DFT results

Formula & Space group & Case & Method & Remark & Result & measured \\
\hline
LiCuZnTe2 & P-4m2 & - & HSE06 & - & atomic volume 23.8 Å³ per atom & - \\
orthorhombic sodium superoxide & No. 63 & - & r²SCAN & - & total magnetic moment per atom 0.00 Bohr magnetons per atom & - \\
triclinic AlVP$_{4}$O$_{14}$ & No. 2 & (001) surface plane & band alignment in G0W0 (on r2SCAN's bands) & about 1.7 eV less on a face of like energy & E$_{vac}$ − E$_{VBM}$ at the G0W0 level 11.69 eV; E$_{vac}$ − E$_{CBM}$ (G0W0, most stable face) 8.10 eV & - \\
ZrMn6AlSn5 & P-6m2 & - & r²SCAN & - & mass per unit volume 7.32 g/cm^3; energy relative to the most stable decomposition products 21 meV/atom; atomization energy per atom 3.61 eV per atom; DOS at the Fermi level 0.55 per eV per atom & - \\
rhombohedral zirconium dioxide & No. 148 & - & r²SCAN & - & atomic volume 12.7 Å³ per atom & ZrO2 (P21/c): volume 11.88 Å³/atom (diffraction) \\
Sc$_{2}$Fe$_{3}$Y$_{3}$O$_{12}$ garnet & - & neutral $\mathrm{v_{O}}$, O-rich & r2SCAN+U & - & E$_{f}$ 4.79 eV & - \\
tetragonal W$_{2}$LaBa$_{2}$N$_{6}$ & No. 139 & - & r²SCAN & - & γ (most stable face and termination) 0.34 J m-2 & - \\
rhombohedral TaInMg$_{2}$O$_{6}$ & No. 146 & - & r²SCAN & - & atomic volume 11.2 Å³ per atom & - \\
monoclinic RuCoSr$_{2}$O$_{6}$ & No. 12 & neutral $\mathrm{v_{O}}$, O-rich & r²SCAN & - & E$_{f}$ 3.01 eV & - \\
orthorhombic AlLaSr$_{2}$O$_{5}$ & No. 69 & - & an estimate of Ce³⁺'s light (r2SCAN+U ΔSCF and a learned potential's force constants, scaled to measurement) & - & estimated E$_{em}$ (Ce³⁺, 5d→4f) 2.22 eV & - \\
Au2GaAl3 & Pn-3m & (221) surface & r²SCAN & - & surface formation energy 1.19 J m-2 & - \\
Fe3Co4Si & Im-3m & - & r²SCAN & - & largest atomic magnetic moment 3.10 μ_B; J$_{s}$ 2.02 T; spin polarization ratio at the Fermi energy (absolute value) 8 %; E(lowest non-FM order) − E(FM) 197 meV per magnetic atom & - \\
tetragonal Tl$_{2}$SiO$_{3}$ & No. 85 & - & r²SCAN & - & atomic volume 21.4 Å³ per atom & - \\
rhombohedral Ba$_{2}$PI & No. 166 & - & HSE06 & - & calculated bandgap 1.91 eV & - \\
SrCa3SiTe2 & C2 & - & r2SCAN+rVV10 & - & atomic volume 30.1 Å³ per atom & - \\
rhombohedral Ge$_{3}$Te$_{4}$ & No. 166 & (0001) surface plane & r2SCAN+rVV10 & - & surface formation energy 0.19 J m-2 & - \\